Calculated properties

formula, symmetry, system, method, remark, result, measured
Ga8Te4SeS3, Pm, -, HSE06+D3(BJ), -, calculated maximum bandgap in the neighbourhood of the Fermi energy 1.271 eV; calculated occupied-unoccupied gap 1.271 eV, -
B2Ba2CaS6, C2/m, -, DFT-HSE06, -, calculated maximum bandgap in the neighbourhood of the Fermi energy 3.172 eV; calculated occupied-unoccupied gap 3.172 eV, -
pyrochlore-type La2O7Zr2, -, "Lu dopant on a Zr site (Lu_{Zr}), 1 out of 8", DFT-r2SCAN, -, calculated maximum bandgap in the neighbourhood of the Fermi energy 4.219 eV; calculated occupied-unoccupied gap 0.000 eV, -
Ag2HgI4, P-42m, "Cd dopant on a Hg site (Cd_{Hg}), 16.7% Cd-doped", r2SCAN+D3(BJ), -, calculated maximum bandgap in the neighbourhood of the Fermi energy 1.488 eV; calculated occupied-unoccupied gap 1.488 eV, "Ag2HgI4 (I-4): band gap = 2.45 eV (nanostructure, diffuse reflectance)"
CrI3, P-31m, -, r2SCAN+rVV10, -, calculated maximum bandgap in the neighbourhood of the Fermi energy 1.225 eV; calculated occupied-unoccupied gap 1.225 eV, "CrI3 (phase not stated): band gap = 1.2 eV (bulk, approximate)"
AsRhZr, F-43m, -, DFT-HSE06, -, calculated maximum bandgap in the neighbourhood of the Fermi energy 1.791 eV; calculated occupied-unoccupied gap 1.791 eV, -
Sr2Bi2O2Te3, C2/m, -, r2SCAN+D3(BJ), -, calculated maximum bandgap in the neighbourhood of the Fermi energy 1.075 eV; calculated occupied-unoccupied gap 1.075 eV, -
ScIn3GaN5, R3m, -, HLE17, -, calculated maximum bandgap in the neighbourhood of the Fermi energy 0.944 eV; calculated occupied-unoccupied gap 0.944 eV, -
ordered K0.5Na0.5TaO3, Fm-3m, "Li dopant on a Na site (Li_{Na}), 1 out of 4", TPSSh, -, calculated maximum bandgap in the neighbourhood of the Fermi energy 3.095 eV; calculated occupied-unoccupied gap 3.095 eV, -
chalcopyrite GeMgP2, -, -, HISS, -, calculated maximum bandgap in the neighbourhood of the Fermi energy 2.354 eV; calculated occupied-unoccupied gap 2.354 eV, "GeMgP2 (sphalerite, F-43m): band gap = 2.0 eV"
BeS2Zn, P-4m2, "P dopant on a S site (P_{S}), 1 out of 16", evGW0@r2SCAN, -, calculated maximum bandgap in the neighbourhood of the Fermi energy 2.276 eV; calculated occupied-unoccupied gap 1.217 eV, -
Au3Bi4La3, I-43d, "Se dopant on a Bi site (Se_{Bi}), 1 out of 16", DFT-HSE06, -, calculated maximum bandgap in the neighbourhood of the Fermi energy 0.677 eV; calculated occupied-unoccupied gap 0.000 eV, -
As3Ga4In2P3, P-4m2, "neutral H interstitial (H_{i}), supercell size: 24 atoms", PBE0, "doubtful: the run may have ended in a false, metastable or unconverged electronic or spin state", calculated maximum bandgap in the neighbourhood of the Fermi energy 0.685 eV; calculated occupied-unoccupied gap 0.000 eV; total spin moment ms of the cell 0.500 μ_B; highest spin magnetic moment among all atomic sites 0.121 μ_B, -
Bi2Sb4Se4Te5, P1, "neutral Se-on-Sb antisite defect (Se_{Sb}) (site 2 of 4), supercell size: 30 atoms", B1WC, -, calculated maximum bandgap in the neighbourhood of the Fermi energy 0.454 eV; calculated occupied-unoccupied gap 0.000 eV, -
InAl3P4, Cm, -, r2SCANh, -, calculated maximum bandgap in the neighbourhood of the Fermi energy 2.553 eV; calculated occupied-unoccupied gap 2.553 eV, -
MgHgTe2, Pmn21, "Cd substituting for Hg, 1 in 8", DFT-r2SCAN, -, calculated maximum bandgap in the neighbourhood of the Fermi energy 1.059 eV; calculated occupied-unoccupied gap 1.059 eV, -